SevenNet-0 (machine-learned potential) run on Ca₂Ni₃CuGe₂ [P3m1] finished: cell volume per atom = 18.0 A^3/atom
PBEsol run on Ag₄Pb₂Se₃S₃ [Cm], periodic 2/2 multilayer finished: cell volume per atom = 26.2 A^3/atom
r2SCAN run on LaSc₃P₄ [Cmmm] finished: cell volume per atom = 21.1 A^3/atom
MACE-MPA-0 (machine-learned potential) run on RhAl2Cu2 [P4/n], 2 + 2 superlattice finished: cell volume per atom = 13.4 A^3/atom
HSE06 run on RbHTe [P2₁/m] finished: cell volume per atom = 35.8 A^3/atom
HSE06 run on AgAlCl3I [P1] finished: cell volume per atom = 35.4 A^3/atom
PBEsol run on ordered YSn₀.₅Ge₀.₅ [C2/m], periodic 4/4 multilayer finished: cell volume per atom = 24.3 A^3/atom
rMS-RPBEl run on VPd2 [Immm] finished: cell volume per atom = 14.1 A^3/atom; vs lab value: volume = 14.18 Å³/atom (diffraction)
r2SCAN run on Mg₂La₃Ga [Cmmm] finished: cell volume per atom = 29.7 A^3/atom
r2SCAN run on BeHgGe2As4 [I-4] finished: cell volume per atom = 22.5 A^3/atom
PBEsol run on TaPd₂Ni [I4/mmm] finished: cell volume per atom = 14.0 A^3/atom
SevenNet-0 (machine-learned potential) run on LaPdGa₂Si [Imm2] finished: cell volume per atom = 19.5 A^3/atom
r2SCAN run on TiNbPd4Al2 [P-3m1], 2 + 2 superlattice finished: cell volume per atom = 16.0 A^3/atom
HSE06 run on Rb₂SrCaAsP [Pm], periodic 2/2 multilayer finished: cell volume per atom = 36.4 A^3/atom
r2SCAN run on ZnSiSbAs [I212121], 1 + 1 superlattice finished: cell volume per atom = 24.4 A^3/atom
PET-OMat-S (machine-learned potential) run on ordered Mo₀.₅W₀.₅Ge₂ [Cmmm], periodic 1/1 multilayer finished: cell volume per atom = 15.4 A^3/atom